Calculated properties

Task: estimate the rVV10 result for HfSn3SSe7 (P3m1) (+2.4% biaxial strain in the (0001) plane) (remark: without LO-TO splitting).
Answer: highest-frequency Γ mode without LO–TO splitting 269 1/cm

Task: estimate the HSE06 result for CuGdO₂ (P6₃/mmc) (at a pressure of 1.5 GPa).
Answer: theoretical band-gap energy 3.82 eV

Task: estimate the optB86b-vdW result for Al₂Mg₃Se₆ (R3).
Answer: mh* (harmonic average over directions) 1.516 m_e

Task: estimate the Stillinger-Weber (force field) result for Zn2CdHgS3Se (Pm) (-1.2% biaxial strain in the (001) plane).
Answer: strain energy per atom 2.473 meV atom⁻¹ and average in-plane normal stress (+ tensile, − compressive) -1.426 GPa

Q: What does r2SCAN give for H₆OsTh (R3̄m) (at a pressure of 2 GPa)?
A: The lattice parameter a is 4.523 Å, the c lattice constant is 11.53 Å, the D_calc is 10.44 g cm⁻³, the avg. NN distance rNN is 1.782 Å, the minimum first-shell distance around H is 1.681 Å and the longest H–neighbour distance in the first coordination sphere is 1.681 Å.

Task: estimate the PBEsol result for Be₃Se₅Zn₂ (R3m) (using the Be₃Zn₂S₅ cell parameters).
Answer: frequency of the lowest Γ-point optical mode (negative values denote imaginary frequencies) 18.17 1/cm, average electronic part of the relative permittivity 6.758, zero-frequency electronic refractive index (directional average) 2.600 and birefringence n∥ − n⊥ relative to the optic axis 0.039

Task: estimate the LDA result for HfS₂Se₂V (P2/m).
Answer: magnetic moment 0.18 μB per atom

Q: What does LDA give for L12 titanium trialuminide?
A: The electronic density of states near the Fermi level (within about 0.4 eV) is 0.553 states/eV per atom.

Q: What does PET-MAD-S 1.6 (machine-learned potential) give for MgAg2GeO4 (I-4)?
A: The atomic volume is 13.8 Å^3/atom.

Q: What does r2SCAN+D3(BJ)+SOC give for AlB2-type niobium diboride ([112̄0]–[0001] shear strain: +2.4%)?
A: The theoretical band-gap energy is 0.00 eV.
Measurements on unstrained NbB2 (P6/mmm) find a band gap of 0 eV (a metal, no gap).

Q: What does r2SCAN give for GePdTi (P6̄2m) ([112̄0] axis strained uniaxially by +0.5%)?
A: The frequency of the lowest Γ-point optical mode (negative values denote imaginary frequencies) is 80.55 1/cm.

Task: estimate the PBEsol result for CdHg₂Te₄Zn (I4̄).
Answer: elastic constant C44 22.35 GPa, Poisson's ratio νH in the Hill approximation 0.337, vL (polycrystal) 3.057 km s⁻¹, polycrystalline shear wave velocity 1.516 km s⁻¹ and θD from elastic constants 158.6 K

Task: estimate the SevenNet-0 (machine-learned potential) result for Ba₂InO₆Ru (Fm3̄m) ((111)-plane biaxial strain: +1.5%) (remark: not the ground state).
Answer: atomic volume 14.7 Å^3/atom
As measured, unstrained Ba2InO6Ru (P-3m1) has a volume of 14.34 Å³/atom (diffraction).

Task: estimate the PBEsol result for Li₄RaSb₂ (R3̄m) ((0001)-plane biaxial strain: -0.5%) (remark: without LO-TO splitting).
Answer: highest-frequency Γ mode without LO–TO splitting 371 1/cm

Task: estimate the SOGGA11 result for IrNi₃Ti₂ (R3̄m).
Answer: atomic volume 13.9 Å^3/atom

Q: What does PBEsol0 give for Li₃PSSe₃ (Cm)?
A: The theoretical band-gap energy is 3.80 eV.

Q: What does PET-MAD-S 1.6 (machine-learned potential) give for Sn3Ge2CPb2 (R3m)?
A: The compression modulus is 44 GPa.

Task: estimate the PBEsol result for AlGaPd₂ (Cmcm).
Answer: electronic density of states near the Fermi level (within about 0.2 eV) 0.338 states/eV per atom

Q: What does PET-MAD-S 1.6 (machine-learned potential) give for LaO₆Ra₂Sb (R3̄) ([112̄0] axis strained uniaxially by -0.75%)?
A: The atomic volume is 16.8 Å^3/atom.

Q: What does optPBE-vdW give for Cs₂H₄Pd (P4₂/mnm) ([001] axis strained uniaxially by +3.6%)?
A: The strain energy per atom is 1.071 meV atom⁻¹ and the applied uniaxial stress (σ > 0 for tension) is 0.451 GPa.

Q: What does r2SCAN give for BMg₂Pt₄Zn₂ (I4/mmm)?
A: The room-temperature resistivity is 19.1 μΩ·cm.

Task: estimate the PET-OMat-S+D3(BJ) (machine-learned potential) result for zinc monoxide (F4̄3m) (remark: without LO-TO splitting).
Answer: highest-frequency Γ mode without LO–TO splitting 378 1/cm
Measurements on ZnO (P63mc) find a highest zone-centre phonon of 552 cm⁻¹ (the silent B1 mode, at 10 K, by inelastic neutron scattering, on a single crystal).

Task: estimate the HSE06 result for Cd3Sn (Pm-3m).
Answer: theoretical band-gap energy 0.00 eV

Q: What does r2SCAN+SOC give for Sr₃Zn (P4/mmm)?
A: The atomic volume is 41.9 Å^3/atom.

Task: estimate the DD-RSH-CAM+SOC result for Cl₂I₂Li₃Na (C2).
Answer: theoretical band-gap energy 6.71 eV

Task: estimate the r2SCAN result for MgSe₂Sr (R3̄m).
Answer: theoretical minimum direct band gap 3.009 eV

Task: estimate the HSE06 result for CdSeTe₃Zn₃ (R3m).
Answer: theoretical minimum direct band gap 1.805 eV

Task: estimate the LDA result for ScPdSi (P-62m) (remark: doubtful: it includes the strain energy of another functional's geometry).
Answer: formation energy from the elements -1.04 eV per atom

Q: What does DD-RSH-CAM give for GaMgS₄Sc (Imma)?
A: The theoretical minimum direct band gap is 1.795 eV.

Q: What does r2SCAN give for AuCuInGaTe4 (I-4)?
A: The atomic volume is 30.2 Å^3/atom.

Q: What does HSE06 give for FeRuSc₂ (P4/mmm) (remark: doubtful)?
A: The highest Γ-point phonon frequency of the simulation cell is 295.0 1/cm.

Task: estimate the r2SCAN result for Li2GaBTe4 (I-4).
Answer: atomic volume 26.9 Å^3/atom